DFT results

## L12 Pt3Sn (Pm-3m)
DFT (PBEsol) results
mean atomic volume: 16.1 Å3/atom
expt.: volume = 16.00 Å³/atom (diffraction)

## TaRh (Pmma)
vdW-DF3-opt2 results
mean atomic volume: 15.7 Å3/atom

## CrFe₂Co (I4̄m2)
PET-OMat-S (machine-learned potential) results
mean atomic volume: 11.2 Å3/atom

## MgGa2Se4 (P-42m)
PET-OMAD-S (machine-learned potential) results
mean atomic volume: 24.8 Å3/atom

## MgCdC3 (P2/c), 2 + 2 superlattice
r2SCAN meta-GGA results
mean atomic volume: 12.1 Å3/atom

## Pt₁₀InPb (Pmmm)
MACE-MPA-0 (machine-learned potential) results
mean atomic volume: 16.6 Å3/atom

## MnCoFe₂ (P4/mmm), 2 + 2 superlattice
DFT (PBEsol) results
mean atomic volume: 10.8 Å3/atom

## CuIrAl₁₀ (Pmmm), 1 + 1 superlattice
DFT-LDA results
mean atomic volume: 15.0 Å3/atom

## Y₃Sc₃Zn₂N₂ (R3̄m), 2 + 2 superlattice
r2SCAN meta-GGA results
mean atomic volume: 19.2 Å3/atom

## Ta₂Pd₅Ir₅ (P2/c), 2 + 2 superlattice
HISS results
mean atomic volume: 14.7 Å3/atom

## wurtzite MgS (P63mc)
HSE06 hybrid DFT results
mean atomic volume: 22.6 Å3/atom
expt.: MgS (Fm-3m): volume = 17.61 Å³/atom (diffraction)

## HfTiGe (P4/mbm), 1 + 1 superlattice
r2SCAN meta-GGA results
mean atomic volume: 17.7 Å3/atom

## Ti₆SnGeN₂ (Amm2), 1 + 1 superlattice
SevenNet-0 (machine-learned potential) results
mean atomic volume: 14.5 Å3/atom

## Ni2GaSnAl (P2/c), 2 + 2 superlattice
HSE12s results
mean atomic volume: 14.8 Å3/atom

## LaZnAlGaGe (P4mm), 1 + 1 superlattice
DFT (PBEsol) results
mean atomic volume: 19.5 Å3/atom

## CrB-type YGe
MACE-MPA-0 (machine-learned potential) results
mean atomic volume: 23.0 Å3/atom

## Mg₄CoCu₃ (P4/mmm)
r2SCAN meta-GGA results
mean atomic volume: 15.0 Å3/atom

## LuSe₂ (P4/nmm)
DFT (PBEsol) results
mean atomic volume: 21.2 Å3/atom

## Li₂TaNbFe₂Sn₂ (Pmn2₁), 2 + 2 superlattice
DFT (PBEsol) results
mean atomic volume: 14.1 Å3/atom

## TaAgCu₂ (I4/mmm)
r2SCAN meta-GGA results
mean atomic volume: 14.3 Å3/atom

## YbPt2As2 (Fmmm)
PET-OMat-S (machine-learned potential) results
mean atomic volume: 19.2 Å3/atom

## CdGeP₂ (R3m)
PET-MAD-S 1.6 (machine-learned potential) results
mean atomic volume: 23.2 Å3/atom
expt.: CdGeP2 (I-42d): volume = 22.15 Å³/atom (diffraction)

## Ca₂LaScCu₂Se₆ (Pm), 1 + 1 superlattice
r2SCAN meta-GGA results
mean atomic volume: 24.2 Å3/atom

## CrMoP₂ (P6̄m2), 2 + 2 superlattice
DFT (PBEsol) results
mean atomic volume: 13.1 Å3/atom